DFT results

| Formula | Space group | Case | measured | Method | Result |
|---|---|---|---|---|---|
| Sn4C3Ge | P-43m | - | - | DFT (LDA) | softest optical mode frequency at q = 0 (negative if unstable) 92.69 cm⁻¹ |
| cubic PbTiO₃ | Pm3̄m | Pm-3m starting model | PbTiO3 (P4mm): electronic permittivity = 6.25, refractive index = 2.668 (ceramic, at 633 nm, 300 K, ellipsometry) | DFT-PBEsol | softest optical mode frequency at q = 0 (negative if unstable) -149.4 cm⁻¹; average high-frequency dielectric constant 8.640; long-wavelength index of refraction (isotropic average) 2.939; extraordinary minus ordinary refractive index 0.000 |
| SnGeSe₂ | - | 2D slab, uniaxial Δa/a0 = -1%, with a the shortest lattice vector | - | MACE-MPA-0 (machine-learned potential) | softest optical mode frequency at q = 0 (negative if unstable) 55.64 cm⁻¹ |
| Zn₂AsBr | R3m | [112̄0] axis strained uniaxially by +1.5% | - | PET-OMAD-S (machine-learned potential) | softest optical mode frequency at q = 0 (negative if unstable) 37.53 cm⁻¹ |
| In₂PAs | P4̄m2 | pressurized to 0.5 GPa | - | GFN1-xTB (tight binding) | softest optical mode frequency at q = 0 (negative if unstable) 29.39 cm⁻¹ |
| tetragonal CsO₂ | I4/mmm | - | - | MACE-MPA-0 (machine-learned potential) | softest optical mode frequency at q = 0 (negative if unstable) 92.68 cm⁻¹ |
| SnSi₃ | Fmm2 | - | - | SevenNet-l3i5 (machine-learned potential) | softest optical mode frequency at q = 0 (negative if unstable) 134.7 cm⁻¹ |
| TiGeO₄ | Pmn2₁ | - | - | DFT-PBE | softest optical mode frequency at q = 0 (negative if unstable) 68.91 cm⁻¹; average high-frequency dielectric constant 6.019; long-wavelength index of refraction (isotropic average) 2.453 |
| NbRu3O8 | R-3 | - | - | MACE-MPA-0 (machine-learned potential) | softest optical mode frequency at q = 0 (negative if unstable) -157.6 cm⁻¹ |
| Pb2ZrGeO6 | Amm2 | - | - | DFT-r2SCAN | softest optical mode frequency at q = 0 (negative if unstable) 47.98 cm⁻¹; average high-frequency dielectric constant 5.288; long-wavelength index of refraction (isotropic average) 2.300 |
| TaNb3As2P2 | Pmm2 | - | - | SevenNet-l3i5 (machine-learned potential) | softest optical mode frequency at q = 0 (negative if unstable) 66.21 cm⁻¹ |
| Ge7Si | P3m1 | +1% biaxial strain in the (0001) plane | - | PET-MAD-S 1.6 (machine-learned potential) | softest optical mode frequency at q = 0 (negative if unstable) 50.08 cm⁻¹ |